Calculations on TaMoCo6 (P4/mmm) (at 10 GPa) with DFT (PBE) yield a theoretical band gap of 0.00 eV.

With DFT (PBE), we obtain for HoCo9Si2 (I41/amd) a volume of 12.1 Å³ per atom.

Calculations on MgPbAl4O8 (F-43m) (same cell size and shape as MgCdAl4O8) with DFT (PBEsol) yield a theoretical smallest direct gap of 2.872 eV.

Calculations on ordered CdTe0.75Se0.25 (P-43m) (biaxial ε_∥ = +0.5%, (111) plane) with DFT (PBE) yield a strain energy per atom of 0.235 meV per atom and an average in-plane stress (σ_xx + σ_yy)/2 (tensile > 0) of 0.335 GPa.

Calculations on ordered Ge0.25Si0.75O2 (C2) (biaxial ε_∥ = -1.2%, (001) plane) with PET-OMAD-S (machine-learned potential) yield a volume of 14.3 Å³ per atom.

Calculations on ordered Ga0.5Al0.5Sb (P-4m2) with PET-MAD-S 1.6 (machine-learned potential) yield a min. optical phonon freq. at Γ (imag. as negative) of 57.81 1/cm.

With RPBE, we obtain for MgGeSi2P4 (I-4) an average DOS within approximately ±0.2 eV of the Fermi level of 0.202 states/eV per atom.

Calculations on Ta2O5 (Pmmn) with DFT (PBE) (remark: doubtful: it includes the strain energy of another functional's geometry) yield an energy per atom referenced to the I4/mmm structure of -111.2 meV per atom.

With DFT (PBE), we obtain for Sc2YN3 (Immm) an E_form of -1.80 eV per atom.

With AM05, we obtain for ordered In0.5Ga0.5N (P3m1) (biaxial ε_∥ = +3%, (11-20) plane) a strain energy per atom of 20.15 meV per atom and an average in-plane stress (σ_xx + σ_yy)/2 (tensile > 0) of 7.673 GPa.

Calculations on Zn2STe (P3m1) (-2.25% biaxial strain in the (11-20) plane) with DFT (PBEsol) yield a min. optical phonon freq. at Γ (imag. as negative) of 40.09 1/cm.

With r2SCAN+rVV10, we obtain for Nb3VO8 (P2/m) (biaxial ε_∥ = -4.5%, (001) plane) an average DOS within approximately ±0.4 eV of the Fermi level of 0.320 states/eV per atom, a spin polarization near the Fermi level of 33.43 % and a maximum atom-resolved spin moment of 1.739 μB.

With DFT (PBEsol), we obtain for cubic SrF2 (Fm-3m) a theoretical band gap of 6.84 eV.

With DFT (r2SCAN), we obtain for calcite-type ScBO3 (R-3c) (on the lattice of InBO3) a theoretical band gap of 4.57 eV.

Calculations on ZnIn2SiO6 (R-3) with SevenNet-l3i5 (machine-learned potential) yield a volume of 10.8 Å³ per atom.

With SevenNet-0 (machine-learned potential), we obtain for ordered Na3OCl0.5Br0.5 (P4/mmm) an E_form of -1.47 eV per atom.

Measurements on Pt (Fm-3m) find a volume of 15.09 Å³/atom (diffraction). Calculations on hcp Pt (P63/mmc) with MS2 yield a volume of 15.0 Å³ per atom.

With MACE-MPA-0 (machine-learned potential), we obtain for RuNiCu (I4mm) an incompressibility of 193 GPa.

With DFT (r2SCAN), we obtain for Fe2Co3Ag3 (P4mm) an E_form of 0.22 eV per atom.

In the lab, AgBr (Fm-3m) shows a shear modulus of 8.89 GPa (rock salt, 298 K, Hill average of single-crystal constants, ultrasonic pulse), a Young's modulus of 24.7 GPa, a C11 of 56.3 GPa (cubic, single crystal, 298 K), a C12 of 33 GPa (single crystal, 293 K, ultrasonic), a C44 of 7.28 GPa (rock salt, single crystal) and a Poisson's ratio of 0.399 (rock salt, single crystal, 300 K, Hill average of measured single-crystal constants, ultrasonic pulse). Calculations on B1 AgBr (initial structure: rock salt) with DFT (PBEsol) yield a G_Hill of 10.58 GPa, a Hill-averaged Young's modulus of 29.74 GPa, a C11 of 78.10 GPa, a C12 of 39.67 GPa, a C44 of 6.93 GPa and an isotropic Poisson ratio (VRH) of 0.406.

Calculations on PbSiGe2 (Pmm2) with AM05 yield a volume of 26.8 Å³ per atom.

With DFT (PBEsol), we obtain for BaMnSb2 (I4/mmm) (biaxial ε_∥ = +3%, (001) plane) a net magnetization of 0.00 Bohr magnetons per atom.

Calculations on ordered In0.25Ga0.25Al0.5P (P3m1) with DFT (PBEsol) yield a lattice parameter along the a axis of 3.921 Å, a c of 12.94 Å, a density of 3.493 g/cm3 and a mean nearest-neighbour distance of 2.385 Å.

With SevenNet-0 (machine-learned potential), we obtain for WCrCN (I-4m2) a volume of 9.8 Å³ per atom.

With DFT (PBE), we obtain for HfZrTi2O8 (Cmm2) (remark: doubtful) a m_e* of 3.48 m₀.

With DFT (PBE), we obtain for ordered Hf0.5Ti0.5O2 (I-4m2) (applied [110]–[001] shear of +1.5%) a maximum distance from O to its first-shell neighbors of 2.151 Å.

With PBE+D3(BJ), we obtain for Zn2CdPb (F-43m) an E_form of 0.25 eV per atom.

Calculations on CaNd2FeO6 (R-3) with MACE-MPA-0 (machine-learned potential) yield a G_Hill of 30.76 GPa, a Hill-averaged Young's modulus of 83.26 GPa, a C11 of 194.2 GPa, a C12 of 77.16 GPa, a C13 of 34.48 GPa and a C33 of 178.2 GPa.

Calculations on Ni3Fe (R-3m) (biaxial ε_∥ = +3%, (0001) plane) with DFT (PBEsol) yield a relative change in the (0001) interplanar spacing of -1.629 %.

When Ba2ZnSb2 (Ibam) is measured, the volume is 35.37 Å³/atom (200 K, diffraction). Calculations on Ba2ZnSb2 (Ibam) with PET-MAD-S 1.6 (machine-learned potential) yield a volume of 35.8 Å³ per atom.

Calculations on MoGeSi (P4/mmm) with SevenNet-l3i5 (machine-learned potential) yield a C44 of 85.72 GPa.

Measurements on CuAlSe2 (I-42d) find a volume of 21.54 Å³/atom (diffraction). With rev-vdW-DF2, we obtain for CuAlSe2 (Amm2) a volume of 20.4 Å³ per atom.